Q: What does r²SCAN+rVV10 give for orthorhombic TiNb (space group Cmmm) (on the lattice of NbAl)?
A: The density of states within about 0.2 eV of the Fermi level is 1.542 states/eV per atom and the mean Fermi velocity is 3.782 10⁵ m/s.

Q: What does LDA give for tetragonal Al$_2$PbMn (space group I4/mmm) (on the lattice of MnGaAl2)?
A: The density of states within about 0.2 eV of the Fermi level is 0.705 states/eV per atom, the mean Fermi velocity is 3.181 10⁵ m/s, the spin polarisation near the Fermi level is -29.43 % and the largest spin moment on one atom is 1.957 μB.

Task: estimate the HSE06 result for TiNbC2 (space group Pmm2).
Answer: density of states within about 0.2 eV of the Fermi level 0.553 states/eV per atom and mean Fermi velocity 3.415 10⁵ m/s

Task: estimate the PBEsol result for monoclinic TiGeSi (space group C2/c).
Answer: density of states within about 0.2 eV of the Fermi level 0.371 states/eV per atom, Drude plasma energy (mean over directions) 5.044 eV and resistivity times mean free path, ρλ (mean over directions) 12.73 10⁻¹⁶ Ω m²

Task: estimate the AM05+U result for LaIr2Ga2 (space group I4/mmm).
Answer: density of states within about 0.2 eV of the Fermi level 0.460 states/eV per atom

Q: What does r²SCAN+SOC give for rhombohedral Pt$_3$AgCa$_2$ (space group R-3m)?
A: The density of states within about 0.2 eV of the Fermi level is 0.523 states/eV per atom.

Q: What does HSE06 give for HfPd3Zn2 (space group P4/mmm) (on the lattice of NbPd3Zn2)?
A: The density of states within about 0.2 eV of the Fermi level is 0.312 states/eV per atom.

Q: What does PBEsol give for cubic ordered Sc$_3$Si$_{0.5}$Ge$_{0.5}$C (space group Fm-3m) (+1.6% biaxial strain in the (001) plane)?
A: The density of states within about 0.2 eV of the Fermi level is 0.475 states/eV per atom, the energy relative to the unstrained cell is 7.657 meV/atom and the mean in-plane stress, positive in tension is 4.356 GPa.

Q: What does N12 give for hexagonal ordered V$_2$Ge$_{0.5}$Si$_{0.5}$N (space group P-6m2)?
A: The density of states within about 0.2 eV of the Fermi level is 0.859 states/eV per atom.

Q: What does vdW-DF-cx give for trigonal ordered ZrS$_{0.5}$Se$_{0.5}$Te (space group P3m1)?
A: The density of states within about 0.2 eV of the Fermi level is 0.223 states/eV per atom.

Task: estimate the optB86b-vdW result for hexagonal TaHfCSb (space group P-6m2).
Answer: density of states within about 0.2 eV of the Fermi level 0.359 states/eV per atom

Q: What does LDA give for tetragonal ZnNi$_6$W (space group P4/mmm) (+2% biaxial strain in the (001) plane)?
A: The density of states within about 0.2 eV of the Fermi level is 0.319 states/eV per atom, the energy relative to the unstrained cell is 8.126 meV/atom and the mean in-plane stress, positive in tension is 5.717 GPa.

Task: estimate the HSE06 result for trigonal MoTa$_3$N$_2$ (space group P3m1).
Answer: density of states within about 0.2 eV of the Fermi level 0.400 states/eV per atom

Task: estimate the HISS result for Rh3In (space group Pm-3m).
Answer: density of states within about 0.2 eV of the Fermi level 0.573 states/eV per atom and mean Fermi velocity 5.337 10⁵ m/s

Q: What does HSE06 give for rhombohedral AlAu$_2$La (space group R-3m)?
A: The density of states within about 0.2 eV of the Fermi level is 0.667 states/eV per atom, the mean Fermi velocity is 5.481 10⁵ m/s, the shear modulus (Hill average) is 24.99 GPa, the Young's modulus (Hill average) is 68.42 GPa, the elastic constant C11 is 140.2 GPa and the elastic constant C12 is 67.65 GPa.

Q: What does PBEsol give for NbRu3RhAl3 (space group Amm2)?
A: The density of states within about 0.2 eV of the Fermi level is 0.313 states/eV per atom, the shear modulus (Hill average) is 117.0 GPa, the Young's modulus (Hill average) is 300.3 GPa, the Poisson's ratio (Hill average) is 0.284, the longitudinal speed of sound in a polycrystal is 6.657 km/s and the transverse speed of sound in a polycrystal is 3.656 km/s.

Q: What does HSE06 give for TaSc2Ru3 (space group P4/mmm)?
A: The density of states within about 0.2 eV of the Fermi level is 0.248 states/eV per atom, the shear modulus (Hill average) is 103.4 GPa, the Young's modulus (Hill average) is 263.1 GPa, the elastic constant C11 is 395.7 GPa, the elastic constant C12 is 111.0 GPa and the elastic constant C13 is 93.99 GPa.

Q: What does optB88-vdW+U give for cubic FeAlSr$_6$O$_2$ (space group Fm-3m) (-1.5% uniaxial strain along [111], other dimensions held)?
A: The density of states within about 0.2 eV of the Fermi level is 1.208 states/eV per atom, the spin polarisation near the Fermi level is -62.11 % and the largest spin moment on one atom is 3.547 μB.

As measured, Ni (Fm-3m) has an ordered moment of 0.62 μB (for Ni, neutron scattering).
Task: estimate the r²SCAN+rVV10 result for hcp nickel (space group P6$_3$/mmc).
Answer: density of states within about 0.2 eV of the Fermi level 1.565 states/eV per atom, mean Fermi velocity 2.513 10⁵ m/s, spin polarisation near the Fermi level -81.22 % and largest spin moment on one atom 0.731 μB

Q: What does HSE06 give for hexagonal Pd$_2$Ge (space group P-62m)?
A: The density of states within about 0.2 eV of the Fermi level is 0.169 states/eV per atom.

Q: What does LAK give for Rh3Al5 (space group Fmm2)?
A: The density of states within about 0.2 eV of the Fermi level is 0.370 states/eV per atom.

Q: What does r2SCAN give for Ni2P (space group I4/mcm) (at 8 GPa)?
A: The density of states within about 0.2 eV of the Fermi level is 0.637 states/eV per atom.

Q: What does LDA give for HfPtSSe3 (space group P3m1)?
A: The density of states within about 0.2 eV of the Fermi level is 0.151 states/eV per atom.

Q: What does HISS give for tetragonal In$_3$Sc$_2$Sr (space group P4/mmm)?
A: The density of states within about 0.2 eV of the Fermi level is 0.472 states/eV per atom.

Task: estimate the PBEsol result for tetragonal Al$_5$TaTi$_2$ (space group I4/mmm).
Answer: density of states within about 0.2 eV of the Fermi level 0.626 states/eV per atom, shear modulus (Hill average) 79.81 GPa, Young's modulus (Hill average) 198.3 GPa, elastic constant C11 195.3 GPa, elastic constant C12 102.8 GPa and elastic constant C13 87.62 GPa

Q: What does OFR2 give for epsilon-tricobalt nitride?
A: The density of states within about 0.2 eV of the Fermi level is 1.108 states/eV per atom, the spin polarisation near the Fermi level is -47.68 % and the largest spin moment on one atom is 0.957 μB.

Q: What does PBEsol give for orthorhombic CoY$_2$Ge (space group Amm2)?
A: The density of states within about 0.2 eV of the Fermi level is 0.968 states/eV per atom, the mean Fermi velocity is 2.276 10⁵ m/s, the shear modulus (Hill average) is 30.32 GPa, the Young's modulus (Hill average) is 81.36 GPa, the Poisson's ratio (Hill average) is 0.342 and the longitudinal speed of sound in a polycrystal is 4.499 km/s.

Q: What does r²SCAN+D3(BJ)-ATM+SOC give for CaRh3SiGe (space group P-6m2) (remark: doubtful)?
A: The density of states within about 0.2 eV of the Fermi level is 0.277 states/eV per atom.

Task: estimate the HSE06 result for rhombohedral Ta$_2$NbC$_2$ (space group R-3m) (on the lattice of NbV2C2).
Answer: density of states within about 0.2 eV of the Fermi level 0.196 states/eV per atom

Q: What does AM05+SOC give for SiGe4C (space group P3m1)?
A: The density of states within about 0.2 eV of the Fermi level is 0.083 states/eV per atom.

Q: What does r2SCAN give for tetragonal Pd$_4$S (tetrapalladium sulfide) (space group P-42$_1$c) (+2.4% uniaxial strain along [100])?
A: The density of states within about 0.2 eV of the Fermi level is 0.512 states/eV per atom, the energy relative to the unstrained cell is 3.510 meV/atom and the uniaxial stress, positive in tension is 3.121 GPa.

Task: estimate the r2SCAN result for tetragonal Mo$_5$Lu (space group P4/mmm).
Answer: density of states within about 0.2 eV of the Fermi level 0.728 states/eV per atom, shear modulus (Hill average) 89.63 GPa, Young's modulus (Hill average) 231.7 GPa, elastic constant C11 356.0 GPa, elastic constant C12 121.5 GPa and elastic constant C13 112.5 GPa